GGA-PBEsol predicts that Ni (Fm-3m) (+0.5% biaxial strain in the (110) plane) has a volume per atom of 10.4 Å^3/atom. Measurements on unstrained Ni (Fm-3m) find a volume of 10.94 Å³/atom (293 K, diffraction). r2SCAN+rVV10 predicts that CuSi (Immm) has a volume per atom of 13.7 Å^3/atom. mBEEF predicts that TiTaFeCo (F-43m) (biaxial ε_∥ = -1%, (001) plane) has a volume per atom of 13.4 Å^3/atom. PET-MAD-S 1.6 (machine-learned potential) gives Ti2Sn (P63/mmc) (uniaxial strain ε = -1.5% along [11-20]) a volume per atom of 18.0 Å^3/atom. As measured, unstrained Ti2Sn (P63/mmc) has a volume of 17.81 Å³/atom (diffraction).